Cu2HgHfS4 (I-42m) / DFT-PBEsol (remark: doubtful) / static dielectric constant 14
ErFe4Sn12 (Im-3) / DFT-PBE / volume 24 Å³/atom
tetragonal ZnF2, at 2.5 GPa / DFT-PBEsol (remark: without LO-TO splitting) / highest zone-center phonon frequency 526 cm-1; vs experiment: ZnF2 (rutile, P42/mnm) at ambient pressure: highest zone-centre phonon 522 cm⁻¹ (single crystal, B2g mode)
PbSnSSe (Amm2), -3% uniaxial strain along [100], other dimensions held / r²SCAN+rVV10 / mean distance to the nearest neighbour 2.708 Å / shortest distance from Se to its first shell of neighbours 2.646 Å / longest distance from Se to its first shell of neighbours 2.963 Å
KSbO3 (Pm-3m), at 2 GPa / LAK / density of states at the Fermi level 0.015 states/eV per atom
C15 SrPd2 / revPBE / volume 21 Å³/atom; vs experiment: volume 19.97 Å³/atom (diffraction)
FeCoB2 (P21/m) / DFT-PBEsol / lattice constant a 3.930 Å / lattice constant b 3.005 Å / lattice constant c 5.207 Å / density 7.369 g/cm³ / mean distance to the nearest neighbour 1.952 Å / β of the conventional cell 90.70 °
LiHNb2O6 (R3), at 1.5 GPa / DFT-PBEsol (remark: doubtful: the k-points may have missed a band edge, or a crossing of bands) / mean electron effective mass 1.61 m_e
hexagonal BN, -3% biaxial strain in the (0001) plane / GFN1-xTB (tight binding) (remark: doubtful) / hole mass (harmonic mean over directions) 1.181 m_e
Gd4IrNi6Si6 (Im-3m) / PBE+U / net magnetic moment 1.7 μB/atom
BiSbSeTe2 (P21/m), +2.4% biaxial strain in the (010) plane / SevenNet-0+D3(BJ) (machine-learned potential) / energy relative to the unstrained cell 5.767 meV/atom / mean in-plane stress, positive in tension 1.111 GPa
PbSiGe2 (P3m1) / DFT-PBE / density of states within about 0.2 eV of the Fermi level 0.144 states/eV per atom
TaRu3 (Pm-3m) / DFT-PBE / elastic constant C44 172.5 GPa / Poisson's ratio (Hill average) 0.298 / longitudinal speed of sound in a polycrystal 5.775 km/s / transverse speed of sound in a polycrystal 3.099 km/s / elastic Debye temperature 419.7 K
CaMgH4 (P21/m), -0.75% biaxial strain in the (010) plane / DFT-PBE / volume 11 Å³/atom
CuGaTi2O6 (R3) / SevenNet-0 (machine-learned potential) / shear modulus (Hill average) 51.68 GPa / Young's modulus (Hill average) 140.2 GPa / elastic constant C11 290.2 GPa / elastic constant C12 167.8 GPa / elastic constant C13 96.99 GPa / elastic constant C33 211.1 GPa
ZnSn3O4 (I4mm), +2% uniaxial strain along [001], other dimensions held / SevenNet-l3i5+D3(BJ) (machine-learned potential) / energy relative to the unstrained cell 0.614 meV/atom / uniaxial stress, positive in tension 0.559 GPa
CoNiGeSi (Pm), +2.25% shear strain between [001] and [010] / DFT-PBEsol / density of states within about 0.2 eV of the Fermi level 0.379 states/eV per atom / energy relative to the unstrained cell 2.027 meV/atom / shear stress 2.361 GPa
ordered PbS0.75Se0.25 (R-3m), at 1.5 GPa / DFT-PBE / calculated band gap 0.4 eV
Fe3Pt4Ni5 (Amm2), +4.5% biaxial strain in the (010) plane / EAM (force field) / volume 13 Å³/atom
Pt3Zn3Sn2 (Pmm2), -2.4% uniaxial strain along [100] / DFT-PBEsol / volume 17 Å³/atom
Cu2PbSiO4 (Pmmm) / PBE+D3(BJ) / density of states within about 0.2 eV of the Fermi level 0.214 states/eV per atom
ordered AlAs0.25Sb0.75 (Amm2) / PBEsol+D3 / calculated band gap 0.5 eV
Mo3Si3C5 (Cm) / DFT-PBE (remark: doubtful: it includes the strain energy of another functional's geometry) / formation energy 0.4 eV/atom
Mo5RuAl2 (P-4m2), -0.8% biaxial strain in the (110) plane / DFT-PBEsol / volume 15 Å³/atom